Simulation summary

Formula	Symmetry	Case	Theory	Remark	Result	observed
NiPdPtSc	Pmmm	neutral Ni_Sc, 32 atoms/cell	DFT-r2SCAN	-	DOS within ~0.4 eV of E_F 0.632 states/eV per atom; spin polarisation in the vicinity of the Fermi level -54.78 %; total spin moment m_s of the cell 6.875 Bohr magnetons; maximum local spin moment 1.195 Bohr magnetons	-
Fe5B2	Cmmm	(100) surface, 5.8-Å-thick slab	DFT-r2SCAN	-	surface energy 3.00 J m⁻²	-
Sn5InAu3Ni3	P3m1	-	mBEEF	-	DOS within ~0.4 eV of E_F 0.424 states/eV per atom	-
TaHf3Se8	P-3m1	neutral O_i, 36-atom supercell, referenced to the pure elements	rVV10	-	E_f -1.78 eV	-
Rb2PdH2	I4/mmm	(110) surface, 9.0 Å film	DFT-r2SCAN	-	vertical distance between the film's topmost and bottommost nuclei 6.086 Å; shortest interatomic distance 1.689 Å	-
ZnAgPS4	I-4	-	DFT-PBEsol	-	bulk modulus B 41 GPa	-
CdSiSbAs	I212121	-	DFT-PBEsol	-	VRH shear modulus G 26.62 GPa; Young's modulus (Voigt–Reuss–Hill average) 69.22 GPa; maximum zone-centre vibrational frequency of the computational cell 355.1 cm^-1; alloy formation enthalpy from the I-42d parent compounds CdSiAs2 and CdSiSb2 23.89 meV atom⁻¹; Poisson's ratio ν_H in the Hill approximation 0.300; longitudinal sound speed in the polycrystalline material 4.219 km s⁻¹	-
AlZnY2	Fm-3m	neutral v_Al, 32 atoms/cell	DFT-r2SCAN	-	average outward displacement of the defect's nearest neighbors -0.051 Å; maximum atomic displacement in the host lattice 0.051 Å	-
La8SbP3Te4	R-3m	neutral v_La (next to 2 P, 1 Sb and 3 Te), 32-atom supercell, referenced to the pure elements	vdW-DF-cx	doubtful: it includes the strain energy of another functional's geometry	E_f 3.62 eV	-
CuNi5	P4/mmm	(101) surface, 4.8-Å-thick slab	DFT-HSE06	-	DOS within ~0.2 eV of E_F 0.298 states/eV per atom; spin polarisation in the vicinity of the Fermi level -23.39 %; maximum local spin moment 1.107 Bohr magnetons	-
CdCu2SiS2Se2	Fmm2	(110) surface, 8.3-Å-thick slab	DFT-r2SCAN	-	ionization potential 5.61 eV	-
Pd3Ti3Ge2Si	P-62m	(10-10) surface, 17.0-Å-thick slab	DFT-PBEsol	-	surface energy 2.24 J m⁻²	-
Zn2Sn3CdO6	Pm	S_O (site 3 of 6), site fraction 1/12	rVV10	-	calculated largest gap near E_F 0.533 eV; calculated energy gap between occupied and unoccupied states 0.533 eV	-
MnCaBaTe3	Cmcm	neutral Mn_Te (6-fold site), 36 atoms/cell	DFT (LDA)	not the ground state	total spin moment m_s of the cell 33 Bohr magnetons; maximum local spin moment 4.313 Bohr magnetons	-
Bi8Mg4CaBa3	I4mm	-	SevenNet-0 (machine-learned potential)	-	cell volume per atom 34.5 A^3/atom	-
CaYAgS3	P21/m	(100) surface, 14.6 Å film	HISS	-	calculated minimum direct band gap 2.208 eV	-
In5AgS4Se4	P-42m	Zn_In (next to 2 S and 2 Se), site fraction 1/10	MACE-MPA-0+D3(BJ) (machine-learned potential)	-	energy of substitution 0.20 eV	-
Al4Ga3PAs6	Cm	Si_Ga (next to 2 As and 2 P), site fraction 1/6	DFT-r2SCAN	-	unit-cell edge length a 13.17 Å; lattice parameter b 4.033 Å; cell length c 11.82 Å; average distance from the dopant site to its 4 nearest neighbors 2.350 Å; relative change in mean atomic volume -0.590 %	-
MnP-type platinum silicide	-	-	MACE-MPA-0 (machine-learned potential)	-	cell volume per atom 15.2 A^3/atom	volume = 14.79 Å³/atom (diffraction)
chalcopyrite copper indium sulfide	-	B_In, site fraction 1/8	r2SCANh	-	calculated largest gap near E_F 1.332 eV; calculated energy gap between occupied and unoccupied states 1.332 eV	undoped CuInS2 (I-42d): band gap = 1.53 eV (bulk)
Ni6PtGe4	P3m1	Sb substituting for Ge (site 1 of 4), 1 in 12	HISS	-	DOS within ~0.4 eV of E_F 0.260 states/eV per atom	-
ScAu2AgGa2	P-3m1	(11-20) surface, 6.7 Å film	SOGGA	doubtful: it includes the strain energy of another functional's geometry	surface energy 1.33 J m⁻²	-
Co8MoW2Nb	P3m1	neutral Mo_W (next to 12 Co, 1 Nb and 3 W), 36 atoms/cell	DFT-r2SCAN	-	average outward displacement of the defect's nearest neighbors 0.002 Å; maximum atomic displacement in the host lattice 0.014 Å	-
Hf6CuGa2	P-62m	-	r2SCAN-L	-	DOS within ~0.4 eV of E_F 0.878 states/eV per atom	-
Cd2AgCe	Fm-3m	-	DFT-PBEsol	-	unit-cell edge length a 7.070 Å; crystal density 8.887 g/cm^3; ⟨d_NN⟩ 3.061 Å; shortest interatomic distance 3.061 Å	-
GeCu2O4	Fddd	Mo substituting for Ge, 1 in 4	DFT-HSE06	doubtful: it includes the strain energy of another functional's geometry	energy of substitution 0.89 eV	-
Fe2La3N3P2	I4/mmm	(100) surface, 5.6-Å-thick slab	HISS	doubtful: this k-mesh is coarse for a metal	work function 2.74 eV	-
In2Au2La	I4/mmm	-	DFT-PBEsol	-	cell volume per atom 23.4 A^3/atom	-
RhInBr6	C2	2D slab, thickness 1 layer	r2SCAN+rVV10	-	ionization potential 6.90 eV	-
PdTiGe	P63mc	(11-20) surface, 6.3-Å-thick slab	DFT-r2SCAN	-	DOS within ~0.2 eV of E_F 0.866 states/eV per atom	-
Nb	Im-3m	Al substituting for Nb, 1 in 32	DFT-PBEsol	-	DOS within ~0.4 eV of E_F 1.282 states/eV per atom	-
Ni2PdS4	I41/amd	-	DFT-HSE06	-	DOS within ~0.4 eV of E_F 0.358 states/eV per atom	-